{"formula": "SnTi2Sr3O9", "sg": "P-3m1, no. 164", "case": "-1.2% [11-20] uniaxial strain", "xc": "SevenNet-l3i5 (machine-learned potential)", "mean atomic volume [Å3/atom]": 12.7}
{"formula": "Pb5ZnS3Se3", "sg": "R3", "xc": "MACE-MPA-0 (machine-learned potential)", "mean atomic volume [Å3/atom]": 33.2}
{"formula": "InPd2Y", "sg": "Fm-3m, no. 225", "xc": "HSE06 hybrid DFT", "mean atomic volume [Å3/atom]": 19.4}
{"formula": "ordered Ga0.25Al0.75P0.25As0.75", "sg": "P3m1, no. 156", "xc": "r2SCAN meta-GGA", "mean atomic volume [Å3/atom]": 22.2}
{"formula": "Mg4Cd2SOTe4", "sg": "C2, no. 5", "xc": "r2SCAN meta-GGA", "mean atomic volume [Å3/atom]": 27.8}
{"formula": "BiTl4", "sg": "P-3m1, no. 164", "xc": "r2SCAN meta-GGA", "mean atomic volume [Å3/atom]": 30.7}
{"formula": "OsSrNa2O6", "sg": "Fm-3m, no. 225", "xc": "r2SCAN+D3(BJ)", "mean atomic volume [Å3/atom]": 15.1}
{"formula": "Al2Mo5TiC4", "sg": "P3m1, no. 156", "xc": "r2SCAN meta-GGA", "mean atomic volume [Å3/atom]": 12.4}
{"formula": "Sn5GeSi3C", "sg": "Cm, no. 8", "xc": "HSE06 hybrid DFT", "mean atomic volume [Å3/atom]": 24.7}
{"formula": "ordered Hf0.5Ti0.5Ag", "sg": "P4mm, no. 99", "xc": "HSE06 hybrid DFT", "mean atomic volume [Å3/atom]": 18.2}
{"formula": "GeO2", "sg": "P-3m1, no. 164", "xc": "r2SCAN+D3(BJ)", "mean atomic volume [Å3/atom]": 10.9, "experiment": "GeO2 (P42/mnm): volume = 9.20 Å³/atom (diffraction)"}
{"formula": "Bi3HfHgLa", "sg": "P21/m, no. 11", "xc": "MACE-MPA-0 (machine-learned potential)", "mean atomic volume [Å3/atom]": 29.7}
{"formula": "ordered Hf0.5Zr0.5N", "sg": "R-3m, no. 166", "xc": "rSCAN", "mean atomic volume [Å3/atom]": 11.7}
{"formula": "AgTi2B2", "sg": "Cmmm, no. 65", "xc": "HSE06 hybrid DFT", "mean atomic volume [Å3/atom]": 11.8}
{"formula": "Ca3Pd2", "sg": "Immm", "xc": "MS0", "mean atomic volume [Å3/atom]": 26.1}
{"formula": "CdPtTaLi", "sg": "F-43m, no. 216", "xc": "r2SCAN meta-GGA", "mean atomic volume [Å3/atom]": 15.9}
{"formula": "ordered W0.5Mo0.5S1.5Se0.5", "sg": "P3m1, no. 156", "case": "+1.2% [0001] uniaxial strain", "xc": "r2SCAN+D3(BJ)", "mean atomic volume [Å3/atom]": 18.7}
{"formula": "SrCaSb4", "sg": "P-1", "case": "-1% biaxial strain in the (001) plane", "xc": "HSE06 hybrid DFT", "mean atomic volume [Å3/atom]": 30.4}
{"formula": "Au3AgTeSe", "sg": "Cm, no. 8", "xc": "r2SCAN+D3(BJ)", "mean atomic volume [Å3/atom]": 25.4}
{"formula": "Tl4CdP4S", "sg": "R3m, no. 160", "case": "at 1.5 GPa", "xc": "HISS", "mean atomic volume [Å3/atom]": 25.7}
{"formula": "Na2Cu2ZrS4", "sg": "C2/m", "xc": "HSE06 hybrid DFT", "mean atomic volume [Å3/atom]": 18.7}
{"formula": "ordered Ga0.5Al0.25In0.25As0.75Sb0.25", "sg": "Cm, no. 8", "xc": "r2SCAN meta-GGA", "mean atomic volume [Å3/atom]": 25.6}
{"formula": "GaTa2C MAX phase", "sg": "P63/mmc, no. 194", "xc": "r2SCAN meta-GGA", "mean atomic volume [Å3/atom]": 14.2}
{"formula": "Ta3B4", "sg": "Immm, no. 71", "xc": "DFT (PBEsol)", "mean atomic volume [Å3/atom]": 10.2, "experiment": "volume = 10.30 Å³/atom (diffraction)"}
{"formula": "Pd2AuAl3", "sg": "P4/mmm", "xc": "DFT (PBEsol)", "mean atomic volume [Å3/atom]": 14.7}
{"formula": "Sn3Ge3S2Te4", "sg": "Cm", "xc": "AM05", "mean atomic volume [Å3/atom]": 26.6}
{"formula": "Sc3CdN", "sg": "Pm-3m, no. 221", "xc": "DFT (PBEsol)", "mean atomic volume [Å3/atom]": 17.2}
{"formula": "Sr2KO6I", "sg": "R-3, no. 148", "case": "+0.75% equibiaxial strain in (11-20)", "xc": "SevenNet-l3i5 (machine-learned potential)", "mean atomic volume [Å3/atom]": 16.4}
{"formula": "SnHf2S3Te3", "sg": "P3m1, no. 156", "xc": "rVV10", "mean atomic volume [Å3/atom]": 27.3}
{"formula": "Lu2C3N6", "sg": "R-3c, no. 167", "xc": "DFT-LDA", "mean atomic volume [Å3/atom]": 14.6, "experiment": "volume = 15.13 Å³/atom (293 K, diffraction)"}
{"formula": "CuNiIr", "sg": "I4mm, no. 107", "case": "at 10 GPa", "xc": "HSE06 hybrid DFT", "mean atomic volume [Å3/atom]": 11.8}
{"formula": "ordered CdS0.2Te0.8", "sg": "R3m, no. 160", "case": "-0.8% [1-100] uniaxial strain", "xc": "CHGNet 0.3.0 (machine-learned potential)", "mean atomic volume [Å3/atom]": 34.1}